Zn3TeN4 (space group I-42m) by HISS (remark: without LO-TO splitting) → top zone-centre optical mode 763 1/cm
NbIr3 (space group Pm-3m) by SCAN → V/N 14.4 Å3/atom; vs experiment: volume 14.72 Å³/atom (diffraction)
LaTaGe (space group P4/nmm) by PET-OMat-S (machine-learned potential) → B0 52 GPa
Hf2NbSe2Te4 (space group P3m1) by HSE12s → DOS near EF (about ±0.2 eV) 0.323 states/eV per atom
Sr2PtH4 (space group I4/mmm), +1% biaxial strain in the (001) plane by vdW-DF3-opt1 (remark: without LO-TO splitting) → top zone-centre optical mode 1990 1/cm
InTe (indium monotelluride) (space group Fm-3m), -2% uniaxial strain along [111] by WC → DOS near EF (about ±0.2 eV) 0.483 states/eV per atom, Fermi velocity averaged over the Fermi surface 9.668 10⁵ m/s
ZnInAlS4 (space group I-4) by DFT-LDA (remark: doubtful: it includes the strain energy of another functional's geometry) → formation energy per atom -0.90 eV atom⁻¹
MnGa2SO3 (space group P1) by HSE (remark: not the ground state) → ρ 4.236 g/cm^3, mean nearest-neighbour distance 1.936 angstrom, unit-cell edge length a 4.729 angstrom, b-axis lattice constant 5.133 angstrom, c lattice constant 5.367 angstrom, average bond length from S to its 3 closest atoms 2.356 angstrom